DFT results

tetragonal MoAu2Cu in P4mm by PBEsol → mean atomic volume 15.1 Å³ per atom
hexagonal ordered Mo0.25W0.75N2 in P-6m2 by optB86b-vdW → mean atomic volume 9.6 Å³ per atom
hexagonal GaAl2N3 in P63mc, +1% biaxial strain parallel to (0001), zero out-of-plane strain by PBEsol+D3 → calculated Eg 3.18 eV [observed: GaAl2N3 (alloy, P63mc): band gap = 4.87 eV (film, optical transmittance and reflectance)]
WMoSiGe3 in Amm2 by PBEsol → heat of formation -0.22 eV/atom
triclinic Be2Al2Si2P5N in P1, uniaxial ε_[100] = -3.6%, ε⊥ = 0 by WC → calculated Eg 0.58 eV
orthorhombic LaYGaGe in Amm2 by SCAN → near-Fermi-level density of states (DOS, window half-width ≈ 0.2 eV) 0.742 states/eV per atom, mean Fermi velocity ⟨vF⟩ 2.909 10⁵ m/s
TiPt2Se6 in P-3m1, at 8 GPa by r²SCAN+D3(BJ) → a 3.616 Å, unit cell dimension c 15.03 Å, mass per unit volume 8.893 g/cm^3, average nearest-neighbour interatomic distance 2.493 Å
RhAu in I41/amd, on the lattice of RhPt by HSE06 → net magnetization 0.58 μB/atom
monoclinic SrH2PbO2BrCl in Cm, uniaxial ε_[100] = +3%, ε⊥ = 0 by r2SCAN → lowest optical-branch frequency at the BZ center (negative for an imaginary mode) 45.52 1/cm, ε∞ (isotropic average) 3.465, isotropically averaged refractive index n(λ → ∞) 1.861
hexagonal Ti5In in P-62m, +0.5% biaxial strain parallel to (0001) by SevenNet-l3i5 (machine-learned potential) → elastic strain energy 0.296 meV/atom, mean in-plane stress (negative in compression) 0.541 GPa
hexagonal AuRhO2 in P63/mmc by HSE12s → calculated Eg 2.00 eV
tetragonal Cd2PbZnSe4 in I-42m by WC → heat of formation -0.48 eV/atom
tetragonal ordered Sr0.5Ca0.5S in P4/mmm, +1.5% biaxial strain parallel to (001) by r²SCANh → calculated minimum vertical band gap 3.495 eV
KDyTe2 in R-3m by SevenNet-l3i5 (machine-learned potential) → compression modulus 27 GPa
trigonal SrCuO6I in P312, +0.75% uniaxial deformation along [1-100] by PBEsol (remark: without LO-TO splitting) → highest-frequency Γ mode without LO–TO splitting 679 1/cm
GdRbO2 in R-3m by HSE12s → net magnetization 1.75 μB/atom